* orthorhombic AuHf2Pt (Cmmm): OFR2 average DOS within approximately ±0.2 eV of the Fermi level 0.844 states/eV per atom, mean carrier speed at the Fermi energy 4.703 10⁵ m/s
* Ca3Ag2Cu (Cmmm): DFT-r2SCAN ρ_calc 4.600 g/cm³, mean NN distance 3.114 Å, a 5.158 Å, lattice constant b 15.43 Å, unit-cell edge length c 3.623 Å, average nearest-neighbor distance at the 8-coordinate Cu site 3.113 Å
* rhombohedral AuH2Li (R-3m), uniaxially strained by +1.5% along [0001]: optB88-vdW total energy per atom referenced to zero strain 0.709 meV atom⁻¹, uniaxial stress (tension positive) 1.440 GPa
* ZrTiSe4Br4 (C2): r2SCAN+D3(BJ) directional harmonic mean hole mass ⟨1/mh*⟩⁻¹ 1.868 m₀
* rhombohedral Mg4NaSb3 (R-3m): PET-MAD-S 1.6+D3(BJ) (machine-learned potential) (remark: without LO-TO splitting) maximum zone-center phonon frequency (no LO-TO splitting) 312 cm^-1
* tetragonal AsSiTe2Zr2 (P-4m2), lattice parameters set to Zr2GeAsTe2 values: rVV10 average DOS within approximately ±0.2 eV of the Fermi level 0.333 states/eV per atom
* Ba2SiSe4 (P21/m): SevenNet-l3i5 (machine-learned potential) formation energy per atom -1.47 eV atom⁻¹
* cubic Ag7P (Fm-3m): PET-MAD-S 1.6 (machine-learned potential) volume per atom 17.1 Å^3/atom
* monoclinic Mg3PbSSe2Te (Cm): EV93 calculated energy band gap 2.23 eV
* Cd3Hg5S6Se2 (P3m1): DFT-r2SCAN volume per atom 26.6 Å^3/atom
* monoclinic Ca2GaIn3Te8 (Pm), (010) biaxial strain, ε = +1.2%: PET-OMat-S (machine-learned potential) softest optical mode frequency at q = 0 (negative if unstable) 18.96 cm^-1
* KNa2Bi (Fm-3m): PET-OMat-S (machine-learned potential) Voigt–Reuss–Hill shear modulus 9.36 GPa, aggregate Young's modulus Y (VRH) 23.40 GPa, elastic stiffness constant C11 23.91 GPa, elastic stiffness constant C12 11.47 GPa, elastic stiffness constant C44 12.31 GPa, Poisson's ratio νH in the Hill approximation 0.250
* trigonal C4HfSn2Ti (P3m1): DFT-PBEsol volume per atom 15.1 Å^3/atom
* tetragonal Cu2MoRh (P4/mmm): SCAN volume per atom 13.1 Å^3/atom
* tetragonal BaNO2Ta (P4mm): DFT-PBEsol formation energy per atom -2.47 eV atom⁻¹
* Cu2SiS3 (Imm2), -1.5% biaxial strain in the (010) plane: DD-PBE0 calculated min. direct gap 1.253 eV; vs experiment: unstrained Cu2SiS3 (Cc): band gap = 2.56 eV (powder)
* trigonal Ga5InP6 (P3m1): DFT-PBEsol (remark: doubtful: two programs disagree under PBEsol) formation energy per atom -0.35 eV atom⁻¹
* cubic CuInY2 (Fm-3m): DFT-r2SCAN ρ_calc 6.132 g/cm³, mean NN distance 3.152 Å, a 7.280 Å, average nearest-neighbor distance at the 8-coordinate In site 3.152 Å
* tetragonal NiRhSi2 (P4mm): DFT-PBEsol (remark: doubtful: the cell is unstable against strain in DFT) elastic stiffness constant C11 209.4 GPa, elastic stiffness constant C12 227.2 GPa, elastic stiffness constant C13 152.1 GPa, elastic stiffness constant C33 378.8 GPa, elastic stiffness constant C44 120.4 GPa
* trigonal CoCs2FS2 (P-3m1): SOGGA11 electron band mass 1.24 m₀
* tetragonal AgScSe4Si (I-4): MS1 directional harmonic mean hole mass ⟨1/mh*⟩⁻¹ 1.700 m₀
* rhombohedral As3Ga5N2 (R3m), under 3 GPa pressure: r2SCAN+SOC calculated energy band gap 0.00 eV
* rhombohedral NOZr3 (R32): SevenNet-0 (machine-learned potential) softest optical mode frequency at q = 0 (negative if unstable) 104.9 cm^-1
* tetragonal Hf5In (P4/mmm): N12 formation energy per atom -0.02 eV atom⁻¹